Benchmark for C15 HfNi2 (Fd-3m)

Volume
- calculated, r2SCAN+rVV10: 13.34 Å³/atom
- calculated, PET-MAD-S 1.6 (machine-learned potential): 13.46 Å³/atom
- calculated, SevenNet-0 (machine-learned potential): 13.76 Å³/atom
- calculated, PET-OMat-S (machine-learned potential): 13.7 Å³/atom
- calculated, LDA: 12.87 Å³/atom
- calculated, PBE: 13.85 Å³/atom
- calculated, PET-OMAD-S (machine-learned potential): 13.34 Å³/atom
- calculated, r2SCAN: 13.48 Å³/atom
- calculated, MACE-MPA-0 (machine-learned potential): 13.89 Å³/atom
- calculated, PW91: 13.86 Å³/atom
- calculated, HSE06: 13.57 Å³/atom
- calculated, AM05: 13.27 Å³/atom
- calculated, PBEsol: 13.3 Å³/atom
- calculated, mBEEF: 13.17 Å³/atom
- lab: 13.72 Å³/atom (diffraction)

Lattice constant a
- calculated, PBE: 6.923 Å
- calculated, PBEsol: 6.825 Å
- calculated, r2SCAN: 6.864 Å
- lab: 6.906 Å (diffraction)